formula & space group & system & functional & theoretical E_gap [eV] & observed \\
\hline
AuCs5O2Se & P4/mmm & - & OFR2 & 1.16 & - \\
Hg3Te2Cl2 & I213 & - & HSE & 2.90 & band gap 2.63 eV (295 K, absorption edge) \\
AuSnSb & Pmn21 & - & HSE12s & 0.00 & - \\
Al6As5Sb & P-4m2 & at 2 GPa & r²SCANh & 1.83 & - \\
BaB2PbO6 & R-3 & +3% biaxial strain in the (10-10) plane, other dimensions held & DD-r²SCANH & 4.37 & - \\
ordered GeAs0.25P0.75 & I4mm & at 9 GPa & HSEsol & 0.00 & - \\
CdPb3S2Se2 & R3m & - & HISS & 1.16 & - \\
NbLuS4 & I41/a & - & B3LYP & 1.85 & - \\